First-principles data

Within PET-OMAD-S (machine-learned potential), aluminium antimonide (AlSb) is found to have a heat of formation of -0.1 eV/atom. As measured, AlSb (F-43m) has a formation enthalpy of -50.2 kJ/mol, or -0.26 eV/atom (cubic, 298 K).
Within PET-MAD-S 1.6 (machine-learned potential), TaWN2 (Pmm2) is found to have an atomic volume of 10 A^3/atom.
Within r2SCAN+rVV10, ZrSnS4 (P2/m, no. 10) (remark: doubtful: it includes the strain energy of another functional's geometry) is found to have a heat of formation of -1.2 eV/atom.
YScIn2N4 (Pm, no. 6) (ε_biax = +3% in the (001) plane) was studied in PET-OMAD-S (machine-learned potential), where its atomic volume equals 13 A^3/atom.
Li4H3O3I (P21/m, no. 11) was studied in DFT-PBE, where its atomic volume equals 14 A^3/atom.
Within DFT-PBE, Ti4NiP (P4/mcc, no. 124) is found to have a N(E) within ~0.4 eV of E_F of 1.032 states/eV per atom.
Within PBE+D3(BJ), MgCd2Zn2Te5 (R3m) is found to have an atomic volume of 32 A^3/atom.
Ag3Al4 (Amm2, no. 38) was studied in PET-MAD-S 1.6 (machine-learned potential), where its atomic volume equals 17 A^3/atom.
Within PET-MAD-S 1.6 (machine-learned potential), Ag2InSn (P-6m2) is found to have an elastic tensor component C44 of 6.26 GPa, a VRH Poisson's ratio of 0.429, a speed of sound (longitudinal, polycrystalline) of 2.879 km/s, a transverse wave speed c_T in a polycrystalline solid of 1.012 km/s and a Debye temperature derived from elastic moduli of 123.5 K.
Within PBE+D3(BJ), TiSSe (P3m1) is found to have an atomic volume of 19 A^3/atom.
Within DFT-PBEsol, K2TaNbO6 (P4/mmm) (+3.6% shear strain between [001] and [100]) (remark: doubtful) is found to have a CBM effective mass of 0.39 mₑ.
In2AlN3 (I-4m2, no. 119) was studied in MACE-MPA-0 (machine-learned potential), where its elastic tensor component C44 equals 85.02 GPa, its VRH Poisson's ratio equals 0.306, its empirically predicted hardness H_V equals 9.204 GPa, its speed of sound (longitudinal, polycrystalline) equals 6.068 km/s, its transverse wave speed c_T in a polycrystalline solid equals 3.208 km/s and its Debye temperature derived from elastic moduli equals 443.5 K.
Within DFT (r2SCAN), Na9Sn4 (Cmcm, no. 63) (ε_biax = +1% in the (001) plane) is found to have a distance from sodium to the furthest atom in its first coordination sphere of 4.074 Å and an ε_zz (z normal to the (001) plane) of -0.100 %.
Within PW91, nickel tungsten oxide (NiWO4) (P2/c, no. 13) ((001) biaxial strain, ε_∥ = +1.5%, ε_⊥ = 0) is found to have a reciprocal of the direction-averaged inverse hole effective mass of 2.423 mₑ and a maximum local spin moment of 1.568 Bohr magnetons. When unstrained NiWO4 (P2/c) is measured, the ordered moment is 2.25 μB (single crystal, for Ni, single-crystal neutron diffraction).
Within MACE-MPA-0 (machine-learned potential), Sr2HfZrO6 (Pmm2) is found to have a Voigt–Reuss–Hill shear modulus of 59.93 GPa, an aggregate Young's modulus Y (VRH) of 157.6 GPa, a VRH Poisson's ratio of 0.315, a speed of sound (longitudinal, polycrystalline) of 5.996 km/s, a transverse wave speed c_T in a polycrystalline solid of 3.117 km/s and a Debye temperature derived from elastic moduli of 425.3 K.
Within DFT-PBE, a two-dimensional crystal of ordered PbSnI3.5Br0.5 (under an in-plane biaxial strain of +2%) (remark: doubtful) is found to have a conduction band minimum below the vacuum level of 4.2 eV.